{"formula": "orthorhombic Y₃Ir₂Cu₂Si₄", "sg": "Immm, orthorhombic", "xc": "r2SCAN", "formation energy per atom [eV/atom]": -0.9}
{"formula": "orthorhombic Ca₂Ag₃Zn₄", "sg": "Fmmm, orthorhombic", "xc": "r2SCAN", "formation energy per atom [eV/atom]": -0.2}
{"formula": "CaCu2P2", "sg": "P4/nmm", "xc": "r2SCAN", "formation energy per atom [eV/atom]": -0.6}
{"formula": "monoclinic Rb₂KTlBr₄", "sg": "P2/m, monoclinic", "xc": "r²SCAN+rVV10", "formation energy per atom [eV/atom]": -1.7}
{"formula": "monoclinic TlBa₆Te₂I₃", "sg": "C2/m, monoclinic", "xc": "r²SCAN+rVV10", "formation energy per atom [eV/atom]": -1.6}
{"formula": "tetragonal Th₂Rh₃IrSi₄", "sg": "P4̄m2, tetragonal", "xc": "r2SCAN", "formation energy per atom [eV/atom]": -1.1}
{"formula": "monoclinic Rb₃TlTh₂S₆", "sg": "C2/m, monoclinic", "xc": "r²SCAN+rVV10", "formation energy per atom [eV/atom]": -1.8}
{"formula": "tetragonal Zr₂TaGa₂", "sg": "P4/mbm, tetragonal", "xc": "r2SCAN", "formation energy per atom [eV/atom]": -0.5}
{"formula": "orthorhombic Ba₂AgSi₃", "sg": "Fddd, orthorhombic", "xc": "r2SCAN", "formation energy per atom [eV/atom]": -0.5}
{"formula": "cubic Ba₃Ir₄Sn₄", "sg": "I4̄3m, cubic", "xc": "r2SCAN", "formation energy per atom [eV/atom]": -0.6}
{"formula": "GdNi", "sg": "Cmcm", "expt.": "formation enthalpy -60 kJ/mol (by direct synthesis calorimetry)", "xc": "r2SCAN", "formation energy per atom [eV/atom]": -0.3}
{"formula": "monoclinic Li₃ScI₆", "sg": "C2, monoclinic", "xc": "r²SCAN+rVV10", "formation energy per atom [eV/atom]": -1.4}
{"formula": "La2IrPdSi4", "sg": "Amm2", "xc": "r2SCAN", "formation energy per atom [eV/atom]": -1.0}
{"formula": "CsLiZnCl4", "sg": "P21/m", "xc": "r²SCAN+rVV10", "formation energy per atom [eV/atom]": -1.9}
{"formula": "tetragonal BaAgS₂", "sg": "P4/mmm, tetragonal", "xc": "r²SCAN+rVV10", "formation energy per atom [eV/atom]": -1.2}
{"formula": "tetragonal BaPtZn₂Ge", "sg": "I4mm, tetragonal", "xc": "r2SCAN", "formation energy per atom [eV/atom]": -0.6}
{"formula": "trigonal NaTlHfCl₆", "sg": "P3̄1c, trigonal", "xc": "r²SCAN+rVV10", "formation energy per atom [eV/atom]": -2.0}
{"formula": "K2GdIrO6", "sg": "Fm-3m", "xc": "r2SCAN", "formation energy per atom [eV/atom]": -1.9}
{"formula": "monoclinic Tl₂Pb₂O₃", "sg": "C2/c, monoclinic", "xc": "r2SCAN", "formation energy per atom [eV/atom]": -1.0}
{"formula": "orthorhombic C₁₀H₈ClN", "sg": "Pca2₁, orthorhombic", "xc": "r²SCAN+rVV10", "formation energy per atom [eV/atom]": 0.0}
{"formula": "orthorhombic TlTaSe₃", "sg": "Pnma, orthorhombic", "xc": "r²SCAN+rVV10", "formation energy per atom [eV/atom]": -0.8}
{"formula": "orthorhombic Zr₁₁Co₄Zn₉", "sg": "Cmmm, orthorhombic", "xc": "r2SCAN", "formation energy per atom [eV/atom]": -0.3}
{"formula": "rhombohedral Cs₃Na₃CdCl₈", "sg": "R3̄m, rhombohedral", "xc": "r²SCAN+rVV10", "formation energy per atom [eV/atom]": -2.0}
{"formula": "Cu(CO)(HSO4)", "sg": "P21/c", "xc": "r²SCAN+rVV10", "formation energy per atom [eV/atom]": -1.1}
{"formula": "Ir4Zn2SnGe", "sg": "P4/mmm", "xc": "r2SCAN", "formation energy per atom [eV/atom]": -0.2}
{"formula": "orthorhombic YRhC₂", "sg": "Amm2, orthorhombic", "xc": "r2SCAN", "formation energy per atom [eV/atom]": -0.4}
{"formula": "orthorhombic BaLaCuCmO₅", "sg": "Cmmm, orthorhombic", "xc": "r²SCAN+U", "formation energy per atom [eV/atom]": -2.9}
{"formula": "trigonal K₃FeTe₂O₉", "sg": "P3̄m1, trigonal", "xc": "r²SCAN+U", "formation energy per atom [eV/atom]": -1.5}
{"formula": "tetragonal Ti₂CoPd", "sg": "P4/mmm, tetragonal", "xc": "r2SCAN", "formation energy per atom [eV/atom]": -0.4}
{"formula": "Rb2Co2O3", "sg": "Pnma", "xc": "r²SCAN+U", "formation energy per atom [eV/atom]": -1.3}
{"formula": "monoclinic V₂Ni₂Rh", "sg": "C2/m, monoclinic", "xc": "r2SCAN", "formation energy per atom [eV/atom]": -0.2}
{"formula": "trigonal Rb₂Y₂SeS₃", "sg": "P3m1, trigonal", "xc": "r²SCAN+rVV10", "formation energy per atom [eV/atom]": -2.1}